## CaHHgP (#186)
MACE-MPA-0 (machine-learned potential) results
mean atomic volume: 19.5 Å3/atom

## calcium hydride (#136)
SevenNet-0 (machine-learned potential) results
mean atomic volume: 15.7 Å3/atom
measured: CaH2 (Pnma): volume = 11.98 Å³/atom (diffraction)

## Br4I2K2Te (#12), -1% (010) biaxial strain
PET-MAD-S 1.6+D3(BJ) (machine-learned potential) results
mean atomic volume: 35.8 Å3/atom

## B2S4Sr (#148), +1% (0001) biaxial strain
HSE results
mean atomic volume: 23.2 Å3/atom
measured: unstrained B2S4Sr (R-3): volume = 21.93 Å³/atom (diffraction)

## NbO7Pb2Ta (#38)
GGA-PBEsol results
mean atomic volume: 14.0 Å3/atom

## C12H10I2CdN2O4 (#2)
HSE06+D3 results
mean atomic volume: 12.9 Å3/atom

## AsB3N2 (#155)
GFN1-xTB (tight binding) results
remark: doubtful: it relaxed to a cell whose proportions differ from the given one's by over 8%
mean atomic volume: 12.0 Å3/atom

## Ni2CuSn (Fm-3m)
DFT-LDA results
mean atomic volume: 12.5 Å3/atom
measured: volume = 13.05 Å³/atom (diffraction)

## Mo3Nb2Ta (#10), -1.5% (001) biaxial strain
GGA-PBEsol results
mean atomic volume: 16.1 Å3/atom

## C8H4Cl2N2 (#15), at a pressure of 1 GPa
rVV10 results
mean atomic volume: 11.2 Å3/atom
measured: C8H4Cl2N2 (C2/c) at ambient pressure: volume = 12.25 Å³/atom (120 K, diffraction)

## ordered Ba1.5Sr0.5GeO3 (#164), -1% (10-10) biaxial strain
r²SCAN results
mean atomic volume: 18.5 Å3/atom

## GdO12Sc4Y3 (#6)
r²SCAN results
mean atomic volume: 12.3 Å3/atom

## CoSi2WZr (#119), -1.5% (001) biaxial strain
MACE-MPA-0 (machine-learned potential) results
mean atomic volume: 15.2 Å3/atom

## silver nickelate (#15)
CHGNet 0.3.0 (machine-learned potential) results
mean atomic volume: 12.0 Å3/atom
measured: AgNiO2 (R-3m): volume = 11.45 Å³/atom (diffraction)

## ordered CaSrSi0.5Ge0.5 (#115)
HSE12s results
mean atomic volume: 34.2 Å3/atom

## C6H8O4 (#1)
HSE06+D3 results
mean atomic volume: 8.7 Å3/atom
measured: volume = 9.21 Å³/atom (293 K, diffraction)

## Sn4Si7C (P3m1)
r2SCAN+SOC results
mean atomic volume: 23.2 Å3/atom

## Ge5CdSe4Te2 (Pmm2)
PET-OMAD-S (machine-learned potential) results
mean atomic volume: 23.2 Å3/atom

## ordered Sn0.25Ge0.25Si0.5O2 (#143)
r²SCAN results
mean atomic volume: 17.8 Å3/atom

## KNp2Te6 (#71), +1% (001) biaxial strain
GGA-PBEsol results
mean atomic volume: 32.6 Å3/atom

## Be3STe3Zn (#46)
r²SCAN results
mean atomic volume: 21.9 Å3/atom

## VReSe4 (Cm), at 2 GPa
r2SCAN+rVV10 results
mean atomic volume: 19.5 Å3/atom

## BrCa2N2 (#15), +1% (010) biaxial strain
PET-MAD-S 1.6 (machine-learned potential) results
mean atomic volume: 18.4 Å3/atom

## KTlCdSiS4 (I222)
r²SCAN results
mean atomic volume: 24.5 Å3/atom

## gold (#166)
r²SCAN results
mean atomic volume: 17.6 Å3/atom
measured: Au (Fm-3m): volume = 16.96 Å³/atom (diffraction)

## C4H10F4GeS2 (#14), at a pressure of 3 GPa
HSE06+D3(BJ) results
mean atomic volume: 8.9 Å3/atom
measured: C4H10F4GeS2 (P21/c) at ambient pressure: volume = 10.28 Å³/atom (120 K, diffraction)

## Ga2AlP3 (C222)
r²SCAN results
mean atomic volume: 20.3 Å3/atom

## AsBi2ClSe (#119), at a pressure of 0.5 GPa
GGA-PBEsol results
mean atomic volume: 26.7 Å3/atom

## HfNi4Hg (F-43m)
SevenNet-l3i5 (machine-learned potential) results
mean atomic volume: 13.4 Å3/atom

## PtNi2In4 (R-3m), +3% uniaxial strain along [0001]
r²SCAN results
mean atomic volume: 19.3 Å3/atom

## CHfNbPb (#164)
r²SCAN results
mean atomic volume: 17.3 Å3/atom

## AgAsCu2STe3 (#8)
r²SCAN results
mean atomic volume: 25.6 Å3/atom